{"compound": "mercury tungsten nitride (Hg₃WN₄)", "space_group": "#121", "system": "[001] axis strained uniaxially by +1%", "method": "PBEsol", "density of states within about 0.2 eV of the Fermi level [states/eV per atom]": 0.152, "energy relative to the unstrained cell [meV/atom]": 0.252, "uniaxial stress, positive in tension [GPa]": 0.580}
{"compound": "PdTeSe", "space_group": "#31", "method": "r2SCAN", "bulk modulus [GPa]": 74}
{"compound": "Pt3ZrTeSe7", "space_group": "P3m1", "system": "at 1 GPa", "method": "HSE06", "theoretical band gap [eV]": 0.0}
{"compound": "C4H4N6S2", "space_group": "C2/c", "system": "at 4 GPa", "method": "rVV10", "hole mass (harmonic mean over directions) [m_e]": 2.078}
{"compound": "hafnium niobium gallium carbide (HfNbGaC)", "space_group": "#187", "method": "HSE06", "remark": "without LO-TO splitting", "highest zone-center phonon frequency [cm⁻¹]": 638}
{"compound": "mercury cadmium sulfide (HgCd₃S₄)", "space_group": "#160", "method": "PET-OMat-S (machine-learned potential)", "formation energy [eV per atom]": -0.5}
{"compound": "Au2SiSe3", "space_group": "Cc", "method": "LDA", "mean electron effective mass [electron masses]": 0.43}
{"compound": "intermetallic Y₃Co₇Ni₂", "space_group": "#166", "method": "PBEsol", "bulk modulus [GPa]": 144}
{"compound": "anti-Ruddlesden–Popper Ca₄Bi₂O", "system": "+3.6% shear, axes [001] and [100]", "method": "vdW-DF-C09", "hole mass (harmonic mean over directions) [m_e]": 0.192, "energy relative to the unstrained cell [meV/atom]": 2.528, "shear stress [GPa]": 0.876}
{"compound": "C₃₂H₁₆O₆", "space_group": "#14", "system": "pressurized to 2 GPa", "method": "r²SCAN+D3(BJ)", "volume [Å³ per atom]": 9, "lab value": "C32H16O6 (P21/c) at ambient pressure: volume 10.56 Å³/atom (diffraction)"}
{"compound": "Li₂SiSe₃", "space_group": "#9", "method": "PET-OMat-S+D3(BJ) (machine-learned potential)", "remark": "without LO-TO splitting", "highest zone-center phonon frequency [cm⁻¹]": 472}
{"compound": "CuCdHgGaTe4", "space_group": "I-4", "method": "WC", "remark": "doubtful: it includes the strain energy of another functional's geometry", "formation energy [eV per atom]": -0.2}
{"compound": "platinum silver palladium germanide (Pt₄AgPdGe₂)", "space_group": "#8", "method": "HSE12s+SOC", "volume [Å³ per atom]": 15}
{"compound": "copper molybdenum selenide (CuMoSe₄)", "space_group": "#1", "system": "P1-type order, 67% pairs of dissimilar atoms", "method": "r2SCAN", "formation energy [eV per atom]": -0.2}
{"compound": "NiPt3", "space_group": "Pm-3m", "system": "on the lattice of NiCd3", "method": "PBEsol", "bulk modulus [GPa]": 68}
{"compound": "stannite Cu₂ZnSiTe₄", "method": "PBEsol", "volume [Å³ per atom]": 26}
{"compound": "indium gallium arsenide (In₃GaAs₄)", "space_group": "#139", "system": "biaxially strained by -1.6% in the (001) plane", "method": "BEEF-vdW", "density of states within about 0.2 eV of the Fermi level [states/eV per atom]": 0.564}
{"compound": "tungsten niobium sulfide (W₂NbS₆)", "space_group": "#187", "method": "HSE06+D3(BJ)", "density of states within about 0.2 eV of the Fermi level [states/eV per atom]": 0.242}
{"compound": "intermetallic VAl₂", "space_group": "#139", "method": "HSE06", "remark": "not the ground state", "density of states within about 0.2 eV of the Fermi level [states/eV per atom]": 0.346, "spin polarisation near the Fermi level [%]": -6.98, "shear modulus (Hill average) [GPa]": 55.65, "Young's modulus (Hill average) [GPa]": 144.8, "elastic constant C11 [GPa]": 180.0, "elastic constant C12 [GPa]": 117.5}
{"compound": "In₅BP₆", "space_group": "#12", "method": "PBEsol", "lattice constant a [Å]": 19.33, "lattice constant b [Å]": 3.776, "lattice constant c [Å]": 6.691, "density [g/cm³]": 5.555, "mean distance to the nearest neighbour [Å]": 2.450, "β of the conventional cell [°]": 109.4}
{"compound": "intermetallic TaAu", "space_group": "#67", "method": "LDA", "lowest optical phonon at the zone centre (negative if imaginary) [cm⁻¹]": 47.11}
{"compound": "intermetallic TiMoCo₃Pt₃", "space_group": "#115", "method": "r²SCAN-L", "net magnetic moment [μB per atom]": 0.4}
{"compound": "cesium rhodium fluoride (Cs₃RhF₆)", "space_group": "#225", "method": "PET-MAD-S 1.6 (machine-learned potential)", "shear modulus (Hill average) [GPa]": 9.98, "Young's modulus (Hill average) [GPa]": 27.42, "energy relative to the C2/m structure [meV/atom]": 5.99, "Poisson's ratio (Hill average)": 0.374}
{"compound": "LaAuO2", "space_group": "Pnnm", "method": "optB88-vdW", "remark": "doubtful", "hole mass (harmonic mean over directions) [m_e]": 1.029}
{"compound": "In5Ga3Te4Se4", "space_group": "P3m1", "system": "at 6 GPa", "method": "OFR2", "theoretical band gap [eV]": 0.4}
{"compound": "molybdenum aluminum fluoride (MoAlF₆)", "space_group": "#225", "method": "PBEsol", "net magnetic moment [μB per atom]": 0.4}
{"compound": "AgCu2In4", "space_group": "R-3m", "method": "PET-OMat-S (machine-learned potential)", "formation energy [eV per atom]": 0.0}
{"compound": "V₂Se₃Te", "space_group": "#160", "system": "at the lattice parameters of Mo₂Se₃Te", "method": "r²SCAN+rVV10", "density of states within about 0.2 eV of the Fermi level [states/eV per atom]": 0.171, "spin polarisation near the Fermi level [%]": 2.16, "largest spin moment on one atom [μB]": 1.151}
{"compound": "lanthanum copper selenide (LaCuSe₂)", "space_group": "#194", "method": "DD-RSH-CAM", "theoretical smallest direct gap [eV]": 3.890, "median energy of the optical transitions [eV]": 7.167}
{"compound": "lithium gallium tin selenide (LiGaSnSe₄)", "space_group": "#82", "method": "MGGAC", "theoretical band gap [eV]": 2.7}
{"compound": "CdSnAsSb", "space_group": "#9", "system": "[001] axis strained uniaxially by -1%", "method": "r2SCAN", "longest distance from As to its first shell of neighbours [Å]": 2.665, "mean transverse strain [%]": 0.284}
{"compound": "potassium mercury phosphide (K₄HgP₂)", "space_group": "#166", "system": "ε_biax = +1% in the (112̄0) plane, all other strains zero", "method": "LDA", "theoretical smallest direct gap [eV]": 1.070}